Na3AgC2O6 [P-6m2, No. 187] was studied in RPBE (remark: doubtful: it includes the strain energy of another functional's geometry), where its mixing energy relative to Na2CO3 and Ag2CO3 in the P63/mmc structure equals -7.198 meV atom⁻¹.
Within PBEsol, the (001) surface of yttrium phosphide [Fm-3m, No. 225] (16.8 Å film) is found to have a work function of 4.2 eV.
Within PBEsol, the (110) surface of carbon [Fd-3m, No. 227] (10.1 Å film, hydrogen-capped) is found to have an electron affinity χ of 1.0 eV.
The neutral point defect V_Ge in GeSiN2O [Cm, No. 8] (under -1.5% of biaxial strain in the (001) plane (on the ordered crystal's own axes), 35-atom cell, from the pure elements) was studied in r2SCAN (remark: doubtful: it includes the strain energy of another functional's geometry), where its E_form equals 9.7 eV.
Within r2SCAN+D3(BJ), the (100) surface of Sc2S2Se [I-4m2, No. 119] (7.5 Å film) (remark: doubtful: it includes the strain energy of another functional's geometry) is found to have a γ_surf of 0.6 J m-2.
Within MACE-MPA-0 (machine-learned potential), MnFePdNi3Pt2 [Amm2] is found to have a Hill-averaged shear modulus G_H of 88.97 GPa, a polycrystalline Young's modulus (Hill) of 232.1 GPa, a highest Γ-point phonon frequency of the simulation cell of 238.1 1/cm and a mixing energy relative to MnFePdNi5 and MnFePdPt5 in the Amm2 structure of -35.78 meV atom⁻¹.
A nanosheet of Ti2Te2P [R-3m, No. 166] (1 layer) was studied in LDA, where its density of states within about 0.2 eV of the Fermi energy equals 0.529 states/eV per atom.
A nanosheet of cadmium chloride [R-3m, No. 166] (1 layer) was studied in HSE06@PBE, where its electron affinity χ equals 3.6 eV.
Within PBE, the point defect C_N (next to 6 Hf) in Hf3ZrN4 [Pm-3m, No. 221] (6.25% C) is found to have a density of states within about 0.4 eV of the Fermi energy of 0.303 states/eV per atom.
SnGe3S2Te2 [Pm, No. 6] was studied in PBE, where its CBM effective mass equals 0.18 m_e.
The (001) surface of MgTa2O6 [P42/mnm] (13.8 Å film) was studied in MACE-MPA-0 (machine-learned potential), where its γ_surf equals 1.8 J m-2.
TiTaAl4 [P2/m, No. 10] was studied in LDA, where its density of states within about 0.4 eV of the Fermi energy equals 0.424 states/eV per atom.
The neutral point defect V_Al (site 2 of 2) in InGaAlAs3 [P1, No. 1] (24-atom cell) was studied in PBEsol, where its computed largest energy gap near the Fermi level equals 0.204 eV and its computed energy gap between occupied and unoccupied states equals 0.000 eV.
Experiment gives bulk Al2O3 (corundum (alpha), R-3c) an optical gap of 8.8 eV (300 K, optical spectroscopy). The (110) surface of theta-alumina (5.7 Å film) was studied in PBE0@PBE, where its computed E_g^dir equals 6.460 eV.
The (11-20) surface of InGa2SbAs2 [P3m1] (4.3 Å film) was studied in AM05, where its electron affinity χ equals 3.6 eV.
Within PBE, the (11-20) surface of delta-WN [P-6m2] (14.4 Å film) is found to have a density of states within about 0.2 eV of the Fermi energy of 0.526 states/eV per atom.
Hf2TiN2 [P2/m, No. 10] was studied in PET-MAD-S 1.6 (machine-learned potential), where its Debye temperature derived from elastic moduli equals 445.3 K.
Within PET-OMat-S (machine-learned potential), TaMoN2 [P-6, No. 174] is found to have a volume per atom of 11 Å³ per atom.
Within r2SCAN, Te substituting for As in B6As [R-3m] (1 in 4) (remark: doubtful: it includes the strain energy of another functional's geometry) is found to have a ΔE_sub of 3.2 eV.
Within PBEsol, a neutral N vacancy (site 1 of 3) in Ga5AlN5P [R3] (24-atom cell, from the pure elements) is found to have an E_form of 3.0 eV.
In experiments on S (Fddd), the volume is 25.76 Å³/atom (298 K, diffraction). Within MACE-MPA-0 (machine-learned potential), sulfur [Pm-3m, No. 221] is found to have a volume per atom of 17 Å³ per atom.
The (110) surface of niobium monoxide [Pm-3m, No. 221] (9.9 Å film) was studied in PBE, where its density of states within about 0.2 eV of the Fermi energy equals 0.607 states/eV per atom.
F substituting for N (site 2 of 4) in TaNb6N7 [P-6m2] (14.3% F) was studied in r2SCAN, where its computed energy gap between occupied and unoccupied states equals 0.000 eV.
The (100) surface of Na2CdSnTe4 [I-42m, No. 121] (4.1 Å film) was studied in PBEsol, where its E_vac − E_VBM equals 5.5 eV.
Pt4GeSi3 [Pm] was studied in r2SCAN, where its E_form equals -0.6 eV per atom.
Mg2SiGeO6 [Cm, No. 8] was studied in WC (remark: doubtful: it includes the strain energy of another functional's geometry), where its E_form equals -2.5 eV per atom.
Within PBE+D3(BJ), the point defect Sb_S in demicheleite-(Cl) (bismuth sulfochloride) (1 in 8) is found to have a total spin moment per cell of 0.999 μ_B and a highest spin moment of any atom of 0.166 μ_B.
The neutral point defect Ge_Sn (next to 3 Ge and 1 Sn) in Ge2Sn3 [C2/m, No. 12] (30-atom cell) was studied in r2SCAN+D3(BJ), where its density of states within about 0.4 eV of the Fermi energy equals 0.059 states/eV per atom.
Within PBEsol, TiWSi4 [Amm2] is found to have an a-axis lattice constant of 3.874 Å, a lattice constant b of 3.346 Å, a unit cell dimension c of 12.76 Å, a ρ_calc of 6.908 g/cm³, an average nearest-neighbour interatomic distance of 2.554 Å and a minimum distance between any two atoms of 2.502 Å.
Within PBE, a (110) film of AlAs (about 14 Å thick, with Sb for the outermost As) is found to have an E_vac − E_VBM of 4.7 eV.
The neutral point defect Hf_Ti in hafnium titanate [Pmn21, No. 31] (24-atom cell, from the pure elements) was studied in MACE-MPA-0 (machine-learned potential), where its E_form equals -1.1 eV.
Within vdW-DF-cx, the neutral point defect V_Si (next to 3 Si and 1 Sn) in SnCSi6 [R3m, No. 160] (32-atom cell, from the pure elements) (remark: doubtful: it includes the strain energy of another functional's geometry) is found to have an E_form of 1.3 eV.